First-principles data

Zr2TiVMo4N3 in P4/mmm was studied in DFT (r2SCAN), where its compression modulus equals 257 GPa. Within DFT-PBEsol, Co2Be in I4/mcm is found to have a compression modulus of 210 GPa. Within DFT (r2SCAN), BiThPaO6 in Imm2 is found to have a compression modulus of 192 GPa. magnesium ferrite in R-3m was studied in DFT (r2SCAN), where its compression modulus equals 106 GPa. When MgFe2O4 (spinel, Fd-3m) is measured, the bulk modulus is 170.5 GPa (300 K, powder XRD equation of state). Within DFT (r2SCAN), silver antimony disulfide in Fd-3m is found to have a compression modulus of 70 GPa. Within r2SCAN+U, LiFe3Pt2O9 in P63/mcm is found to have a compression modulus of 187 GPa. Within DFT (r2SCAN), Zr3Mn2GaN in Fd-3m is found to have a compression modulus of 128 GPa. Within DFT (r2SCAN), Mn5C2 in C2/c is found to have a compression modulus of 139 GPa.